| Compound | Space group | System | Functional | Remark | Volume [Å³ per atom] | experiment |
|---|---|---|---|---|---|---|
| Cd2Ti4SiC | No. 13 | superlattice, 2/2 stacking | PET-OMAD-S (machine-learned potential) | doubtful: it relaxed to a cell whose proportions differ from the given one's by over 8% | 16.4 | - |
| Rb2Pt3Se2S2 | No. 42 | superlattice, 1/1 stacking | optB88-vdW | - | 25.7 | - |
| MoCo2Ga | I4/mmm | - | PET-OMat-S (machine-learned potential) | - | 12.5 | - |
| Hf4ZrTiN2 | No. 65 | superlattice, 1/1 stacking | DFT-LDA | - | 16.2 | - |
| Hf3Ru2Ir | No. 123 | - | HSE12s | - | 17.0 | - |
| Ti3Sn | No. 63 | - | r2SCAN meta-GGA | - | 17.8 | - |
| FeNi4 | No. 87 | - | GGA-PBEsol | - | 10.5 | - |
| YCo2Si | Cmcm | - | GGA-PBEsol | - | 14.9 | - |
| CrZrTaC3 | No. 44 | - | GGA-PBEsol | - | 10.8 | - |
| Hf4InGaC2 | No. 166 | superlattice, 1/1 stacking | PET-MAD-S 1.6 (machine-learned potential) | - | 16.8 | - |
| NiIrGe2 | No. 26 | superlattice, 1/1 stacking | optB86b-vdW | - | 14.8 | - |
| tetragonal perovskite barium metatitanate | - | - | GGA-PBEsol | - | 12.8 | volume = 12.86 Å³/atom (diffraction) |